Simulation summary

Formula; Space group; System; Method; Remark; Result; experiment
Ba2Si (barium silicide); #225; -; rSCAN; doubtful: the gap is so narrow that the bands may be crossed or inverted; calculated direct gap E_g,dir 0.143 eV; -
cubic K2SnCl6; Fm-3m; -; SevenNet-0 (machine-learned potential); -; mean atomic volume 30.0 Å^3/atom; volume 27.45 Å³/atom (diffraction)
Lu-Tl compound LuTl3; #221; -; PBE; -; ΔH_f -0.11 eV per atom; -
Lu4Ti3O12 (lutetium titanium oxide); #148; -; PW91; -; m_e* 1.43 m₀; -
InGa2P3 (indium gallium phosphide); #156; -; PBEsol; -; m_e* 0.09 m₀; -
LiCr3Zn2O8; R-3m; -; PBE+U; -; "a-axis length 5.946 angstrom; unit-cell parameter c 14.40 angstrom"; -
Ge1 O4 Zr1; #125; -; MACE-MPA-0 (machine-learned potential); without LO-TO splitting; top zone-centre optical mode 733 1/cm; Ge1 O4 Zr1 (I41/a): highest zone-centre phonon 802 cm⁻¹ (powder, Raman spectroscopy)
CoCrGe2 (cobalt chromium germanide); #4; -1% [001] uniaxial strain; vdW-DF2; -; "D(E) averaged from about 0.2 eV below to about 0.2 eV above E_F 0.708 states/eV per atom; spin polarization near E_F -9.46 %; largest local magnetic moment (spin contribution) 0.970 μB"; -
Li2MgZrO4 (lithium magnesium zirconium oxide); #119; +1.6% strain along the [001] axis, no transverse cell relaxation; r2SCAN; -; "strain energy 0.906 meV atom⁻¹; uniaxial stress (tension positive) 1.780 GPa"; -
ordered GaTe0.25Se0.25S0.5; #156; ε_biax = +0.5% in the (0001) plane; rVV10; -; mean atomic volume 25.6 Å^3/atom; -
ordered In0.4Ga0.4Al0.2P; #8; ε_biax = +1% in the (010) plane; GFN1-xTB (tight binding); -; mean atomic volume 23.7 Å^3/atom; -
VCl2 (vanadium chloride); #12; -; LDA; -; largest local magnetic moment (spin contribution) 2.326 μB; -
P2 Pb1 Si1; #160; -; vdW-DF-C09; -; mean atomic volume 26.0 Å^3/atom; -
Ti-Co compound TiCo; #221; -; LDA; not the ground state; "D(E) averaged from about 0.2 eV below to about 0.2 eV above E_F 1.321 states/eV per atom; average electron speed at the Fermi level 3.271 10⁵ m/s; largest local magnetic moment (spin contribution) 0.000 μB"; -
DyCuNiSb2 (dysprosium copper nickel antimonide); #129; -; PBE; -; "a-axis length 4.349 angstrom; unit-cell parameter c 10.68 angstrom"; -
pyrolusite (MnO2); -; -; PBEsol; -; mean atomic volume 9.0 Å^3/atom; volume 9.24 Å³/atom (diffraction)
Ba2ZrTiO6; Fm-3m; -; PBEsol; -; mean atomic volume 13.6 Å^3/atom; -
Zr2TiPdSi4; Pm; -3.6% biaxial strain in the (001) plane; PBE; -; "D(E) averaged from about 0.2 eV below to about 0.2 eV above E_F 0.521 states/eV per atom; strain energy 26.61 meV atom⁻¹; mean in-plane stress σ_∥ (positive = tensile) -7.160 GPa"; -
InCu7O4 (indium copper oxide); #12; -; r2SCAN; -; K_0 91 GPa; -
B1 In1 P2; #160; at p = 3 GPa; PBEsol; -; "DOS at the Fermi level 0.153 states/eV per atom; average electron speed at the Fermi level 4.620 10⁵ m/s"; -
Cr1 Ge2 Se3; #71; -; PBEsol; -; ΔH_f -0.21 eV per atom; -
Ge3 Pt1 Se3 Te1; #123; -; MACE-MPA-0 (machine-learned potential); -; lowest Γ-point phonon frequency excluding acoustic modes (imaginary reported as negative) -61.92 1/cm; -
B3 Ga2 N4 Sb1; #160; -; PBE+D3(BJ); doubtful; D(E) averaged from about 0.2 eV below to about 0.2 eV above E_F 0.083 states/eV per atom; -
CaC2 (calcium carbide); #2; input structure: variant 1 in space group P-1; PBEsol; -; "ρ_calc 2.292 g cm⁻³; average distance from each atom to its closest neighbor 1.691 angstrom; a-axis length 3.825 angstrom; b 3.848 angstrom; unit-cell parameter c 4.000 angstrom; shortest interatomic distance involving Ca 2.550 angstrom"; CaC2 (tetragonal, I4/mmm): density 2.22 g/cm³ (298 K)